DFT results

PrSeS in P21/c by r²SCAN -> volume per atom 24.3 Å³ per atom
Al2O3 in Fdd2 by r2SCAN+D4 -> volume per atom 11.3 Å³ per atom [observed: Al2O3 (R-3c): volume = 8.50 Å³/atom (diffraction)]
VRhGe in Pnma by r²SCAN -> volume per atom 14.6 Å³ per atom
Fe2VSi in Fm-3m, nonmagnetic calculation by r²SCAN -> volume per atom 10.8 Å³ per atom [observed: Fe2VSi (Fm-3m): volume = 11.15 Å³/atom (diffraction)]
Hf5Al3N in P63/mcm by r²SCAN -> volume per atom 17.6 Å³ per atom
La3MnO in Pm-3m by r²SCAN -> volume per atom 26.1 Å³ per atom
CdZnCl4 in Pc by r2SCAN+rVV10 -> volume per atom 25.0 Å³ per atom
YCuO3 in Pnma by r²SCAN -> volume per atom 11.2 Å³ per atom
MgMnNiGa in F-43m by r²SCAN -> volume per atom 14.1 Å³ per atom
BaCo2Se4 in I4/m by r2SCAN+rVV10 -> volume per atom 23.7 Å³ per atom
Ag3V2F14 in P3 by r2SCAN+U -> volume per atom 15.9 Å³ per atom
TaNbO2N2 in P21 by r2SCANh -> volume per atom 10.6 Å³ per atom